{"formula": "wurtzite GaP", "sg": "P63mc", "case": "Bi substituting for Ga, 6.25% Bi", "xc": "HSE06", "theoretical largest spacing between adjacent energy levels near the Fermi level [eV]": 1.196, "theoretical HOMO-LUMO energy gap ΔEHL [eV]": 1.196, "measured": "GaP (P63mc): band gap = 2.19 eV (nanostructure, film, 10 K, photoluminescence excitation)"}
{"formula": "BeP2", "sg": "P41212", "case": "Sc substituting for Be, 1 in 16", "xc": "HSE06", "theoretical largest spacing between adjacent energy levels near the Fermi level [eV]": 1.844, "theoretical HOMO-LUMO energy gap ΔEHL [eV]": 0.000}
{"formula": "NaTl₃Br₄", "sg": "Cmmm, No. 65", "case": "neutral vacancy on the Tl sublattice (site 2 of 2), calculated in a cell of 32 atoms", "xc": "HSE06", "remark": "doubtful: the k-mesh, or the interpolation on it, may be too coarse", "theoretical largest spacing between adjacent energy levels near the Fermi level [eV]": 2.940}
{"formula": "Cd5S2Se3", "sg": "C2", "xc": "LDA", "theoretical largest spacing between adjacent energy levels near the Fermi level [eV]": 0.478, "theoretical HOMO-LUMO energy gap ΔEHL [eV]": 0.478}
{"formula": "Na₂CrF₄", "sg": "P2₁/c, No. 14", "case": "O substitutional on F (3-fold site), sublattice concentration 1/16", "xc": "DD-r2SCANH", "theoretical largest spacing between adjacent energy levels near the Fermi level [eV]": 6.686, "theoretical HOMO-LUMO energy gap ΔEHL [eV]": 6.686, "total spin moment per cell [μ_B]": 15, "max. atomic spin moment ms [μ_B]": 3.367}
{"formula": "beta-Li₃TaO₄", "sg": "C2/c, No. 15", "case": "Ge substitutional on Ta, sublattice concentration 1/4", "xc": "HSE06", "theoretical largest spacing between adjacent energy levels near the Fermi level [eV]": 3.540, "theoretical HOMO-LUMO energy gap ΔEHL [eV]": 2.095, "total spin moment per cell [μ_B]": 1, "max. atomic spin moment ms [μ_B]": 0.480, "measured": "undoped Li3TaO4 (C2/c): smallest direct gap = 4.85 eV (diffuse reflectance)"}
{"formula": "Mg₂YBiO₆", "sg": "R3, No. 146", "case": "neutral vacancy on the O sublattice (site 2 of 2), calculated in a cell of 40 atoms", "xc": "LDA", "theoretical largest spacing between adjacent energy levels near the Fermi level [eV]": 1.603, "theoretical HOMO-LUMO energy gap ΔEHL [eV]": 0.475}
{"formula": "GaBAs₂", "sg": "I4̄2d, No. 122", "case": "Hg substitutional on Ga, sublattice concentration 1/16", "xc": "r²SCAN", "theoretical largest spacing between adjacent energy levels near the Fermi level [eV]": 1.003, "theoretical HOMO-LUMO energy gap ΔEHL [eV]": 0.000}
{"formula": "SbBrCl₃", "sg": "P1, No. 1", "case": "neutral vacancy on the Cl sublattice (site 4 of 6), calculated in a cell of 30 atoms", "xc": "r2SCAN+D3(BJ)", "theoretical largest spacing between adjacent energy levels near the Fermi level [eV]": 1.198, "theoretical HOMO-LUMO energy gap ΔEHL [eV]": 0.570}
{"formula": "Ruddlesden-Popper Sr₂TiO₄", "case": "Na substitutional on Sr, sublattice concentration 1/10", "xc": "HSE06", "theoretical largest spacing between adjacent energy levels near the Fermi level [eV]": 3.117, "theoretical HOMO-LUMO energy gap ΔEHL [eV]": 0.000, "total spin moment per cell [μ_B]": 0.995, "max. atomic spin moment ms [μ_B]": 0.170, "measured": "undoped Sr2TiO4 (I4/mmm): band gap = 3.5 eV (powder, UV-Vis against BaSO4)"}
{"formula": "ordered Cd₀.₇₅Hg₀.₂₅Se₀.₅Te₀.₅", "sg": "Amm2, No. 38", "case": "In substitutional on Cd (site 1 of 2), 16.7% In substitution", "xc": "HSE06", "theoretical largest spacing between adjacent energy levels near the Fermi level [eV]": 0.398, "theoretical HOMO-LUMO energy gap ΔEHL [eV]": 0.000}
{"formula": "ordered Sc₀.₄Ga₀.₂Al₀.₄N", "sg": "Imm2, No. 44", "case": "neutral interstitial N, calculated in a cell of 50 atoms", "xc": "r²SCAN", "theoretical largest spacing between adjacent energy levels near the Fermi level [eV]": 1.435, "theoretical HOMO-LUMO energy gap ΔEHL [eV]": 0.891}
{"formula": "La₃CuGeS₇", "sg": "P6₃, No. 173", "case": "P substitutional on S (site 2 of 3), sublattice concentration 1/14", "xc": "r2SCAN+D3(BJ)-ATM", "theoretical largest spacing between adjacent energy levels near the Fermi level [eV]": 1.267, "theoretical HOMO-LUMO energy gap ΔEHL [eV]": 0.213, "measured": "undoped La3CuGeS7 (P63): band gap = 2.57 eV"}
{"formula": "MgCrGaS₄", "sg": "Imma, No. 74", "xc": "TASK", "theoretical largest spacing between adjacent energy levels near the Fermi level [eV]": 1.471, "theoretical HOMO-LUMO energy gap ΔEHL [eV]": 1.471}
{"formula": "TiSi₄C₅", "sg": "Cm, No. 8", "case": "P substitutional on C (site 3 of 5), 4% P substitution", "xc": "r²SCAN", "theoretical largest spacing between adjacent energy levels near the Fermi level [eV]": 1.658, "theoretical HOMO-LUMO energy gap ΔEHL [eV]": 0.000}
{"formula": "ordered MgSnP₁.₅As₀.₅", "sg": "C2, No. 5", "case": "In substitutional on Mg, sublattice concentration 1/12", "xc": "PBEsol", "theoretical largest spacing between adjacent energy levels near the Fermi level [eV]": 0.902, "theoretical HOMO-LUMO energy gap ΔEHL [eV]": 0.000}
{"formula": "Y₂Si₂O₇", "sg": "P2₁/m, No. 11", "case": "Se substitutional on O (site 5 of 5), sublattice concentration 1/28", "xc": "HSE06", "theoretical largest spacing between adjacent energy levels near the Fermi level [eV]": 5.889, "theoretical HOMO-LUMO energy gap ΔEHL [eV]": 5.889}
{"formula": "AgAlS2", "sg": "P3m1", "case": "Te substituting for Ag, 1 in 9", "xc": "HSE06", "theoretical largest spacing between adjacent energy levels near the Fermi level [eV]": 2.068, "theoretical HOMO-LUMO energy gap ΔEHL [eV]": 0.000, "measured": "undoped AgAlS2 (I-42d): band gap = 3.13 eV (single crystal, room-temperature gap)"}
{"formula": "BiTe2", "sg": "C2/m", "case": "neutral Te vacancy (site 1 of 4), 36-atom cell", "xc": "HSE06+D3(BJ)", "theoretical largest spacing between adjacent energy levels near the Fermi level [eV]": 0.885, "theoretical HOMO-LUMO energy gap ΔEHL [eV]": 0.885}
{"formula": "stannite Ag₂ZnSnS₄", "xc": "r²SCAN", "theoretical largest spacing between adjacent energy levels near the Fermi level [eV]": 0.673, "theoretical HOMO-LUMO energy gap ΔEHL [eV]": 0.673}
{"formula": "HfV₂WO₁₀", "sg": "P4, No. 75", "xc": "vdW-DF-C09", "theoretical largest spacing between adjacent energy levels near the Fermi level [eV]": 1.132, "theoretical HOMO-LUMO energy gap ΔEHL [eV]": 1.132}
{"formula": "Cs₂GeSb₂", "sg": "C2/c, No. 15", "case": "Pb substitutional on Ge, sublattice concentration 1/6", "xc": "r²SCAN", "theoretical largest spacing between adjacent energy levels near the Fermi level [eV]": 0.498, "theoretical HOMO-LUMO energy gap ΔEHL [eV]": 0.498}
{"formula": "alpha-CaB₂H₈", "sg": "Fddd, No. 70", "xc": "DD-PBE0", "theoretical largest spacing between adjacent energy levels near the Fermi level [eV]": 8.032, "theoretical HOMO-LUMO energy gap ΔEHL [eV]": 8.032}
{"formula": "In₅GaAs₂Sb₄", "sg": "Cm, No. 8", "xc": "HSE06", "theoretical largest spacing between adjacent energy levels near the Fermi level [eV]": 0.225, "theoretical HOMO-LUMO energy gap ΔEHL [eV]": 0.225}